Simulation summary

In9Mg2La (P-3m1)
functional: r2SCAN meta-GGA
DOS within ~0.4 eV of E_F: 0.495 states/eV per atom
highest Γ-point phonon frequency of the simulation cell: 178.9 cm^-1
enthalpy of mixing ΔH_mix from the Pm-3m end members LaIn3 and MgIn3: 45.47 meV per atom

Hf3SSe5 (P3m1), neutral H interstitial (H(i)), simulation box of 36 atoms
functional: r2SCAN+rVV10
remark: doubtful: the moment doesn't fit the electron count, so bands are partly filled on this k-mesh
net spin magnetization integrated over the cell: 0.771 μB
max. atomic spin moment m_s: 0.069 μB

BiNaSe2 (11-20) surface (R3m), 9.8 Å thick film
functional: r2SCAN+D3(BJ)
ionisation energy: 5.4 eV

WSSe (Cm), sheet, 2 layers
functional: LAK
remark: doubtful
electron affinity (EA): 4.0 eV

LuF3 (P-3m1), (10-10) surface, 13.4 Å film
functional: HSE06@PBE
electron affinity (EA): 1.7 eV

Al2CO (11-20) surface (P-6m2), 6.9 Å thick film
functional: HSE06@PBE
electron affinity (EA): 2.6 eV

SnSi3 (R3m), substitutional Mg impurity at the Si site (MgSi) (site 2 of 6), substituted fraction x = 1/24
functional: DFT (PBEsol)
lattice constant a: 4.042 Å
c-axis lattice parameter: 40.19 Å
mean distance between the dopant and its 4 nearest neighbours: 2.615 Å
relative change in volume per atom: 1.627 %

In3PAs2 (P3m1)
functional: HSE06 hybrid DFT
calculated largest E_g near the Fermi energy: 0.444 eV
calculated HOMO-LUMO gap: 0.444 eV
observed: In3PAs2 (alloy, F-43m): band gap 0.7 eV (0 K, transmission edge and photoluminescence)

Rh3LaB2 (P6/mmm), neutral Rh-on-B antisite (RhB), simulation box of 36 atoms
functional: r2SCAN meta-GGA
mean outward relaxation of the nearest neighbours around the defect: 0.307 Å
maximum displacement of a host atom from its unrelaxed position: 0.400 Å

perovskite RhLaO3 (100) surface, 11.4 Å thick film
functional: DFT-LDA
mean NN distance: 2.065 Å
extent of the slab's atomic coordinates along the surface normal: 10.51 Å
smallest interatomic separation: 1.951 Å

wurtzite InN (11-20) surface, 7.1 Å thick film
functional: DFT (PBEsol)
calculated energy band gap: 0.5 eV
observed: bulk InN (P63mc): band gap 0.7 eV (photoluminescence)

Nb3Hf5C8 (P4/mmm), substitutional P impurity at the C site (PC) (site 5 of 5), doped with 12.5% phosphorus
functional: DFT (PBEsol)
lattice constant a: 3.285 Å
c-axis lattice parameter: 18.39 Å
mean distance between the dopant and its 6 nearest neighbours: 2.400 Å
relative change in volume per atom: 5.655 %

rocksalt RbH (110) surface, 12.6 Å thick film
functional: r2SCAN meta-GGA
remark: doubtful: it includes the strain energy of another functional's geometry
E_surf: 0.3 J m⁻²

Ca3NSb (Pm-3m), substitutional Sn impurity at the Sb site (SnSb), substituted fraction x = 1/7
functional: MACE-MPA-0 (machine-learned potential)
energy of substitution: 1.4 eV

NaAgSc2Se4 (P4/mmm)
functional: r2SCAN meta-GGA
average volume per atom: 21 Å3/atom

MoSTe (P-3m1), two-dimensional (2D) nanosheet, N = 5 layers
functional: PET-OMat-S+D3(BJ) (machine-learned potential)
cleaving energy: 0.6 J m⁻²

Sn2CGe (P3m1)
functional: SCAN
remark: doubtful: it includes the strain energy of another functional's geometry
enthalpy of formation: 0.7 eV atom⁻¹

V2CO2, substitutional Fe impurity at the vanadium site (Fe(V)) in a sheet, substituted fraction x = 1/8
functional: DFT (PBEsol)
lattice constant a: 3.060 Å
thickness between the outermost atoms: 4.200 Å
mean distance between the dopant and its 4 nearest neighbours: 1.894 Å
relative variation of the area per atom: -0.228 %

Hf3SnSi2Ge2O16 (Pmm2)
functional: vdW-DF-cx
calculated energy band gap: 1.6 eV

orthorhombic Co2Si (001) surface, 3.5 Å thick film
functional: DFT (PBEsol)
work function: 4.5 eV

MoSSe (Imm2), two-dimensional (2D) nanosheet, 1 monolayer
functional: vdW-DF2
calculated energy band gap: 1.6 eV
observed: MoSSe (P3m1): band gap 1.96 eV (film, 1 layer, 13 K, scanning tunnelling spectroscopy)

alpha′-FeCo
functional: DFT (PBEsol)
remark: doubtful
DOS within ~0.4 eV of E_F: 0.710 states/eV per atom
electron spin polarization in an energy window around E_F: -54.71 %

SiS2-type BeBr2
functional: HSE06@PBE
calculated largest E_g near the Fermi energy: 6.519 eV
calculated HOMO-LUMO gap: 6.519 eV

NbTaSc2N4 (11-20) surface (P-6m2), 6.2 Å thick film
functional: DFT (PBE)
E_surf: 2.7 J m⁻²